SevenNet-0 (machine-learned potential) predicts that NbNi4Ga in C2/m (-2% biaxial strain in the (010) plane) has an average volume per atom of 12.3 Å3/atom.

r²SCAN predicts that ZrWIr₆ in P-6m2, #187 has an average volume per atom of 14.9 Å3/atom.

GGA-PBEsol gives Ca₄PbO₅ in I4/m, #87 an average volume per atom of 14.4 Å3/atom.

r²SCAN predicts that CSi₇ in P-4m2, #115 has an average volume per atom of 17.4 Å3/atom.

PET-OMat-S (machine-learned potential) predicts that Ni₃Sn₄ in C2/m, #12 (pressurized to 15 GPa) has an average volume per atom of 16.2 Å3/atom. As measured, Ni3Sn4 (C2/m) at ambient pressure has a volume of 17.86 Å³/atom (diffraction).

HSE gives NiPd5Ag2 in P2/m an average volume per atom of 15.3 Å3/atom.

mBEEF predicts that Mn₂PtB₂ in Cmmm, #65 has an average volume per atom of 10.3 Å3/atom.

HSE predicts that Cs₂MgPbS₄ in I-42m, #121 has an average volume per atom of 31.1 Å3/atom.

LDA predicts that PbSbO₂F in P2₁/m, #11 has an average volume per atom of 16.3 Å3/atom.

LDA gives Ag2CO3 in P21/m (at 2.5 GPa) an average volume per atom of 11.2 Å3/atom. In experiments on Ag2CO3 (P21/m) at ambient pressure, the volume is 12.57 Å³/atom (diffraction).

LDA+U predicts that ZnAl2Se4 in P-42m has an average volume per atom of 22.5 Å3/atom. Experimentally, ZnAl2Se4 (I-4) has a volume of 23.58 Å³/atom (diffraction).

GGA-PBEsol predicts that Na₂Pb₂S₃ in C2/m, #12 has an average volume per atom of 28.3 Å3/atom.

PET-OMat-S+D3(BJ) (machine-learned potential) gives BI3 in P63/m (at 2 GPa) an average volume per atom of 32.3 Å3/atom. In the lab, BI3 (P63/m) at ambient pressure shows a volume of 38.48 Å³/atom (diffraction).

r²SCAN+D3(BJ)-ATM predicts that LuSb₂O₄Cl in P4/mmm, #123 has an average volume per atom of 15.2 Å3/atom.

LDA gives BaCaMg in I4mm, #107 (under biaxial strain of +1% in the (110) plane) an average volume per atom of 38.1 Å3/atom.

OFR2 predicts that Ti₄MoAl in P4/mmm, #123 has an average volume per atom of 16.1 Å3/atom.